First-principles data

We ran r2SCAN+D4 on SrFe$_{2}$As$_{2}$ (I4/mmm, no. 139) (remark: without LO-TO splitting) and found that its top optical phonon is 261 cm-1. When it is measured, the highest zone-centre phonon is 264 cm⁻¹ (tetragonal ThCr2Si2 type, 300 K, polarized Raman scattering).
When beta-pyrochlore CsOs$_{2}$O$_{6}$ is calculated with B3LYP (remark: in its own antiferromagnetic order), the net moment is 0.00 μB/atom.
When SrCd$_{2}$Sb$_{2}$ (P$\bar{3}$m1, no. 164) is calculated with HSEsol, the calculated band gap is 0.60 eV.
We ran r2SCAN on spinel CdCr2Se4 (Fd-3m) and found that its spin moment of Cr is 2.96 μB.